| formula | symmetry | system | observed | functional | remark | result |
|---|---|---|---|---|---|---|
| rocksalt TaC | - | - | - | PBE | - | N(E) within ~0.2 eV of EF 0.314 states/eV per atom; Fermi-surface average of vF 9.620 10⁵ m/s |
| ReTiS4 | P-6m2 | - | - | LDA | - | N(E) within ~0.2 eV of EF 0.733 states/eV per atom; maximum site-projected spin moment 0.000 μ_B |
| SnK2CSiO7 | P2_1/m | - | - | r2SCAN | doubtful | orientationally averaged effective hole mass (harmonic average) 7.720 m_e |
| wurtzite MgTe | - | - | band gap = 3.49 eV (β, wurtzite, direct) | HSE06 | - | theoretical minimum direct energy gap 3.132 eV |
| NbW2MoSe8 | Pmm2 | +0.75% biaxial strain in the (010) plane | - | PBE | doubtful: the average over energy may be far from the value at the Fermi level itself, and can even change the other way | N(E) within ~0.4 eV of EF 0.252 states/eV per atom |
| ScBiN2 | C2/m | - | - | PET-MAD-S 1.6+D3(BJ) (machine-learned potential) | - | softest optical mode frequency at q = 0 (negative if unstable) 70.66 cm-1 |
| NbBiBa2O6 | P4/mmm | - | - | PBEsol | - | E_form -2.5 eV/atom |
| Ruddlesden-Popper Sr2SnO4 | I4/mmm | - | - | rigid-ion Morse (force field) | - | softest optical mode frequency at q = 0 (negative if unstable) 88.52 cm-1 |
| Sn2AuNi5 | Amm2 | - | - | PBEsol | - | E_form -0.2 eV/atom |
| tetragonal SiS2 | - | - | volume = 21.34 Å³/atom (diffraction) | LDA | - | V/N 21 Å3/atom |
| HgNdMgLi | F-43m | - | - | MS2 | not the ground state | magnetization M 1.0 Bohr magnetons per atom |
| Ti2WHfO8 | P-4m2 | - | - | CHGNet 0.3.0 (machine-learned potential) | - | V/N 13 Å3/atom |
| MnGeSeTe | R3m | - | - | PBEsol | not the ground state | magnetization M 1.2 Bohr magnetons per atom |
| marcasite-type OsP2 | - | -1% uniaxial strain along [100] | - | r2SCAN | doubtful | low-frequency dielectric constant 27 |
| SnPd2Li | Fm-3m | - | - | RPBE | - | N(E) within ~0.2 eV of EF 0.420 states/eV per atom; Fermi-surface average of vF 8.351 10⁵ m/s |
| AlB5N6 | P-62m | -4.5% uniaxial strain along [1-100] | - | PBE+D3(BJ) | - | lattice constant a 4.393 angstrom; lattice constant c 6.426 angstrom; theoretical density 2.479 g/cm^3; average nearest-neighbor distance ⟨dNN⟩ 1.454 angstrom; shortest B–X distance (X in the first shell) 1.378 angstrom; largest B–ligand distance in the first coordination shell 1.523 angstrom |
| GeSn2N4 | P2_1/m | +1.5% uniaxial strain along [001] | - | PBEsol | - | E_strain 1.194 meV atom⁻¹; axial stress under uniaxial loading (tensile positive) 1.753 GPa |
| PtSnS2Se2 | - | 2D form | - | PW91 | - | CBM effective mass 0.53 m_e |
| MnO2 | P4_2nm | - | MnO2 (P42/mnm): ordered moment = 2.34 μB (for Mn) | PBEsol+U | - | maximum site-projected spin moment 2.827 μ_B |
| Sn2S3Se | P-6m2 | on the lattice of W2S3Se | - | PBE+D3(BJ) | - | average nearest-neighbor distance ⟨dNN⟩ 2.596 angstrom; ⟨d⟩ from the Sn site to its 6 NNs 2.597 angstrom |
| W2C | P-31m | -1.5% biaxial strain in the (0001) plane | - | optB86b-vdW | - | N(E) within ~0.2 eV of EF 0.602 states/eV per atom; E_strain 9.125 meV atom⁻¹; average in-plane normal stress (+ tensile, − compressive) -7.411 GPa |
| ordered Zr0.25Ti0.75O2 | P2 | -1.6% uniaxial strain along [001] | - | rigid-ion Morse (force field) | - | V/N 11 Å3/atom |
| Ta2SbVO10 | Pm | - | - | GLLB-SC | - | theoretical minimum direct energy gap 2.516 eV |
| hcp Cd | P6_3/mmc | -4.5% biaxial strain in the (0001) plane | - | AM05 | - | average in-plane normal stress (+ tensile, − compressive) -11.42 GPa |